DFT results

Q: What does HSE give for SiSe2 [I-42d] (at 1.5 GPa)?
A: The average volume per atom is 25.0 Å^3/atom.
Measurements on SiSe2 (Ibam) at ambient pressure find a volume of 28.25 Å³/atom (diffraction).

Task: estimate the LDA result for Ba2RuN2 [I4/mmm].
Answer: average volume per atom 21.3 Å^3/atom

Q: What does PET-MAD-S 1.6 (machine-learned potential) give for pyrite-type platinum diantimonide [Pa3̄]?
A: The average volume per atom is 23.1 Å^3/atom.
As measured, PtSb2 (Pa-3) has a volume of 22.28 Å³/atom (diffraction).

Task: estimate the r²SCAN result for Mo₃Rh₂Co [P6̄m2] (at 8 gigapascals).
Answer: electronic density of states near the Fermi level (within about 0.2 eV) 0.908 states/eV per atom, spin polarisation near the Fermi level -6.17 % and largest local magnetic moment (spin contribution) 1.080 μ_B

Q: What does vdW-DF-C09 give for BaTiP₂S₈ [P3̄] (+1.5% (0001) biaxial strain)?
A: The average volume per atom is 21.4 Å^3/atom.

Task: estimate the LDA result for HfAu₄ [I4/m].
Answer: electronic density of states near the Fermi level (within about 0.2 eV) 0.285 states/eV per atom

Task: estimate the BEEF-vdW result for Mo₂InC [R3m].
Answer: average volume per atom 14.9 Å^3/atom

Q: What does rVV10 give for Hf₃S₄Te₂ [C2/m] (-1% (100) biaxial strain)?
A: The average volume per atom is 26.6 Å^3/atom.

Q: What does LDA give for Cu₃AuI₄ [P4̄3m] (remark: doubtful: it includes the strain energy of another functional's geometry)?
A: The mixing energy relative to CuI and AuI in the F4̄3m structure is 6.658 meV per atom.

Q: What does BEEF-vdW give for alpha-AgGaO2 [R-3m] (+1.5% uniaxial strain along [1-100])?
A: The energy difference ΔE with respect to the unstrained lattice is 1.440 meV per atom and the uniaxial stress σ (positive in tension) is 2.573 GPa.

Q: What does HSE give for K₆O₂Se [P3̄1m]?
A: The lowest optical-branch frequency at the BZ center (negative for an imaginary mode) is 34.94 cm-1.

Q: What does r²SCAN give for orthorhombic cesium lead bromide [Pnma]?
A: The maximum first-shell bond length around cesium is 3.921 Å.

Q: What does r²SCAN give for SnHfGe₂O₇ [C2]?
A: The lattice constant a is 7.192 Å, the b-axis lattice constant is 8.664 Å, the c is 4.862 Å, the crystallographic density D_x is 6.181 g/cm3, the mean nearest-neighbour distance is 1.821 Å and the cell angle beta (conventional cell) is 100.4 degrees.

Task: estimate the r2SCAN+D3(BJ) result for Hf₄Se₄TeS₃ [P3m1].
Answer: ΔE_f -1.60 eV/atom

Task: estimate the HSE result for ScHf₃Zr₂ [P6̄2m].
Answer: electronic density of states near the Fermi level (within about 0.2 eV) 0.483 states/eV per atom

Q: What does r2SCAN+D3(BJ)-ATM give for SrGa₄O₇ [C2/c]?
A: The calculated VBM–CBM gap is 3.24 eV.

Q: What does PET-MAD-S 1.6 (machine-learned potential) give for MgTiAu₂ [P6₃/mmc]?
A: The single-crystal elastic constant C44 is 22.42 GPa, the Voigt-Reuss-Hill Poisson ratio ν_VRH is 0.333, the polycrystalline longitudinal sound velocity is 3.954 km s⁻¹, the transverse sound velocity v_t of the polycrystalline aggregate is 1.979 km s⁻¹ and the θ_D^el is 251.5 K.

Task: estimate the HSE result for MgZn₂Se₃ [I4̄m2] ((001) in-plane biaxial strain of -3%, no out-of-plane cell relaxation).
Answer: calculated VBM–CBM gap 2.99 eV

Task: estimate the HSE12 result for HfRh₂Ga [I4/mmm].
Answer: average volume per atom 15.2 Å^3/atom

Task: estimate the Stillinger-Weber (force field) result for CdHg₃ZnSe₅ [Imm2] (at 2 gigapascals).
Answer: lowest optical-branch frequency at the BZ center (negative for an imaginary mode) 35.85 cm-1

Q: What does r2SCAN+rVV10 give for BaSrSn₂N₄ [I4̄] (uniaxial [110] strain of +1%, laterally clamped)?
A: The energy difference ΔE with respect to the unstrained lattice is 0.833 meV per atom and the uniaxial stress σ (positive in tension) is 1.517 GPa.

Task: estimate the PET-OMat-S (machine-learned potential) result for In₂AlGa₃P₄Sb₂ [Cm].
Answer: ΔE_f -0.20 eV/atom

Task: estimate the HSE result for CuAgHgSnS₄ [I4̄] ((001) in-plane biaxial strain of +2.25%, no out-of-plane cell relaxation).
Answer: calculated VBM–CBM gap 0.78 eV

Task: estimate the GGA-PBEsol result for ZrNiSb [P6₃mc] (at the lattice parameters of TiNiSb).
Answer: resistivity ρ at 300 K 47.0 μΩ cm

Q: What does PET-OMat-S (machine-learned potential) give for Al₄P₃As [R3m] (-1% (0001) biaxial strain)?
A: The average volume per atom is 21.2 Å^3/atom.

Task: estimate the r2SCAN+SOC result for CaScCu₂Pb₂ [P3̄m1].
Answer: electronic density of states near the Fermi level (within about 0.2 eV) 0.398 states/eV per atom

Q: What does r²SCAN give for Al₃NP₂ [Imm2]?
A: The calculated E_g^dir is 0.688 eV.

Q: What does r²SCAN give for Al6PAs4Sb [Pmm2]?
A: The polycrystalline shear modulus in the Voigt-Reuss-Hill approximation is 43.36 GPa, the E_VRH is 108.9 GPa, the Voigt-Reuss-Hill Poisson ratio ν_VRH is 0.256, the estimated Vickers hardness (empirical correlation) is 6.547 GPa and the polycrystalline longitudinal sound velocity is 6.041 km s⁻¹.

Task: estimate the HSE result for SrCa₂As₂ [P3̄m1] (-1.2% (0001) biaxial strain).
Answer: calculated VBM–CBM gap 2.28 eV

Q: What does PET-OMat-S (machine-learned potential) give for Zn₄SSeTe₂ [Amm2]?
A: The average volume per atom is 25.6 Å^3/atom.

Task: estimate the r²SCAN result for Na2YGaS4 [I-4].
Answer: lowest optical-branch frequency at the BZ center (negative for an imaginary mode) 89.82 cm-1, relative permittivity ε_r (electronic contribution, averaged over directions) 3.904, static refractive index n(0) averaged over directions 1.976 and birefringence (n_e − n_o) 0.005

Task: estimate the PBEsol+SOC result for ScMnAsO [P4/nmm] ((001) in-plane biaxial strain of +1%, no out-of-plane cell relaxation).
Answer: magnetic moment per atom 0.45 μB per atom